## cubic CaNiF3 (calcium nickel fluoride) in Pm-3m
PBE results
formation energy per atom: -2.16 eV atom⁻¹

## kotulskite (palladium monotelluride)
LDA results
average DOS within approximately ±0.2 eV of the Fermi level: 0.465 states/eV per atom
average electron speed at the Fermi level: 6.069 10⁵ m/s

## cubic La3ScP4 (lanthanum scandium phosphide) in Pm-3m
PBEsol results
volume: 24.8 Å^3/atom

## cubic tantalum(IV) carbide, at 16 GPa
CHGNet 0.3.0 (machine-learned potential) results
volume: 10.7 Å^3/atom
lab value: TaC (Fm-3m) at ambient pressure: volume 11.04 Å³/atom (diffraction)

## hexagonal niobium monophosphide in P-6m2
PBEsol results
resistivity ρ at 300 K: 24.8 uOhm cm
lab value: NbP (non-centrosymmetric tetragonal, I41md): resistivity 33 μΩ cm (single crystal, 300 K, electrical transport)

## B2PN in P-4m2
GFN1-xTB (tight binding) results
volume: 8.9 Å^3/atom

## trigonal Rb2PdC2 (rubidium palladium carbide) in P-3m1
PBE0@PBE results
calculated energy gap: 3.17 eV
lab value: optical gap 2.77 eV (at the absorption edge's inflection point, at an unstated temperature, by diffuse reflectance, on a powder)

## rock-salt sodium bromide, at 0.5 GPa
HSE06 results
calculated energy gap: 5.37 eV
lab value: NaBr (Fm-3m) at ambient pressure: band gap 7.4 eV